Simulation summary

Compound; Symmetry; Method; Result; experiment
iron(II) iodide (FeI₂); C2/m; r2SCAN+U+rVV10; "maximum local magnetic moment 3.64 Bohr magnetons; energy of the lowest non-ferromagnetic order relative to the ferromagnetic state -2 meV per magnetic atom"; FeI2 (P-3m1): ordered moment 3.7 μB (for Fe)
ferric chloride (FeCl₃); R-3c; r2SCAN+rVV10; "crystallographic density Dx 3.23 g/cm3; ΔE vs. competing phases 49 meV/atom; crystal binding energy relative to isolated atoms 3.32 eV per atom"; FeCl3 (R-3): density 2.9 g/cm³ (given as specific gravity), cohesive energy 277 kcal/mol (298 K)